Calculated properties

[r²SCAN+rVV10] alpha-NaCoO2, (11-20) surface plane, 8.7 Å thick film: calculated energy band gap = 0.51 eV
[PBE+D3(BJ)] trigonal Hf2SSe3 [P3m1, trigonal], neutral selenium antisite on the sulfur site (Se_{S}), biaxially strained by -2% in the (0001) plane, cell of 24 atoms: calculated energy separation between the highest filled and lowest empty states = 0.000 eV
[RPBE] orthorhombic PbGeCl4 [Pmn2_1, orthorhombic]: volume per atom = 36.5 Å3/atom
[PBEsol] trigonal Zn4S3Se [P3m1, trigonal], neutral vacant sulfur site (Va_{S}) (site 1 of 3), 32-site supercell, all Δμ = 0 relative to the elemental phases: defect formation energy = 3.90 eV
[optB88-vdW] hexagonal TaNbC2 [P-6m2, hexagonal], tungsten at the niobium position (W_{Nb}), 1 out of 8 (remark: doubtful: it includes the strain energy of another functional's geometry): substitutional energy = 1.24 eV
[r²SCAN+D3(BJ)] ZrO2, (101) film, about 15 Å thick, with S for the outermost O: E_vac − E_CBM = 4.84 eV
[PBEsol] Sc3Ga2N5 [I4/mmm]: volume per atom = 10.6 Å3/atom
[PBE] orthorhombic TiNiGe [Pnma, orthorhombic], (100) surface plane, 6.2 Å thick film: calculated energy band gap = 0.00 eV
[r²SCAN+rVV10] rhombohedral PbPTe3 [R-3, rhombohedral]: hole effective mass (harmonic mean over directions) = 0.415 m0
[SCAN] SrMg2FeH8 [P-3m1], neutral H vacancy (next to 1 Fe), 36-atom cell: total spin moment per cell = 1 μ_B, highest spin magnetic moment among all atomic sites = 0.507 μ_B
[PBE] B27 TiSi, (010) surface plane, 5.5 Å thick film: specific surface energy = 1.89 J/m^2
[PET-OMAD-S (machine-learned potential)] ScInN2 [R-3m]: volume per atom = 11.8 Å3/atom
[rSCAN] rhombohedral KNaTa2O6 [R3, rhombohedral]: average electron effective mass = 3.35 m0
[PBEsol] zinc-blende GaP [F-43m], (110) surface, 5.8 Å film: specific surface energy = 0.94 J/m^2 [measured: surface energy = 0.94 J/m² ((110) face, fracture energy, fracture experiments)]
[r²SCAN+D3(BJ)] monoclinic BiSbSeTe2 [P2/m, monoclinic], 2D sheet, 1L: mean NN distance = 2.995 Å, vertical distance between the top and bottom atoms = 7.188 Å, lattice constant a = 4.234 Å, unit cell dimension b = 7.350 Å
[SevenNet-0 (machine-learned potential)] trigonal AlGa2F9 [P-3m1, trigonal]: Debye characteristic temperature from elastic data = 570.4 K
[MACE-MPA-0 (machine-learned potential)] WMoN2 [P3m1], neutral N vacancy (site 4 of 4), under -2% of biaxial strain in the (0001) plane, 32-atom cell, from the pure elements: defect formation energy = 1.42 eV
[PBE] ScInGaN3 [P3m1], Hg substituting for Ga, 1 in 4 (remark: doubtful: the moment doesn't fit the electron count, so bands are partly filled on this k-mesh): total spin moment per cell = 0.607 μ_B, highest spin magnetic moment among all atomic sites = 0.106 μ_B
[r2SCAN] orthorhombic Hf2CSi [Imm2, orthorhombic], oxygen at the carbon position (O_{C}), 1 out of 8: substitutional energy = -3.39 eV
[r2SCAN] monoclinic TiNbGe4 [C2, monoclinic], scandium at the titanium position (Sc_{Ti}), 1 out of 5: N(E) within ~0.4 eV of EF = 0.447 states/eV per atom
[LAK] cubic Al4AsP3 [P-43m, cubic]: calculated energy band gap = 2.06 eV
[PET-OMat-S (machine-learned potential)] tetragonal In6P3As2Sb [P-4m2, tetragonal], neutral vacant indium site (Va_{In}) (site 2 of 3), 24-site supercell, all Δμ = 0 relative to the elemental phases: defect formation energy = 2.16 eV
[PBEsol] rhombohedral Al2PSb [R3m, rhombohedral], (11-20) surface plane, 12.4 Å thick film: calculated Eg (direct) = 1.040 eV
[MACE-MPA-0 (machine-learned potential)] PbSO3 [P21/m], (010) surface, 5.3 Å film: specific surface energy = 0.23 J/m^2
[LDA] zinc blende AlN, (110) surface plane, 18.5 Å thick film: ionisation energy = 5.90 eV [measured: AlN (P63mc): ionisation energy = 9.5 eV (air-exposed epitaxial film, unchanged after sputter and anneal, synchrotron ARUPS)]
[PBE+D3(BJ)] triclinic Bi2Sb4Se2Te7 [P1, triclinic], neutral vacant antimony site (Va_{Sb}) (site 3 of 4), 30-atom simulation cell (remark: doubtful): total spin moment per cell = 0.249 μ_B, highest spin magnetic moment among all atomic sites = 0.038 μ_B
[MS2] diamond cubic Si [Fd-3m]: volume per atom = 20.1 Å3/atom [measured: volume = 20.02 Å³/atom (298 K, diffraction)]
[PBEsol] trigonal Mg2SnS3 [P-3m1, trigonal], (10-10) surface plane, 13.1 Å thick film: E_vac − E_CBM = 3.23 eV
[AM05] Si4CGe3 [R3m], Co substituting for Si (next to 1 C), 1 in 16: N(E) within ~0.4 eV of EF = 0.165 states/eV per atom
[PBE] monoclinic Al2InGa2P3As2 [Cm, monoclinic]: lattice constant a = 13.33 Å, unit cell dimension b = 4.010 Å, lattice parameter c = 9.850 Å, density = 3.991 g/cm^3, mean NN distance = 2.429 Å, conventional unit cell angle β = 119.5 °
[PBE+D3] rhombohedral K4PCl [R-3m, rhombohedral], sulfur at the phosphorus position (S_{P}), 1 out of 4 (remark: doubtful: it includes the strain energy of another functional's geometry): substitutional energy = -2.32 eV
[PET-OMat-S (machine-learned potential)] cubic CoSbS [P2_13, cubic], neutral sulfur antisite on the antimony site (S_{Sb}), 24-site supercell, all Δμ = 0 relative to the elemental phases: defect formation energy = 0.41 eV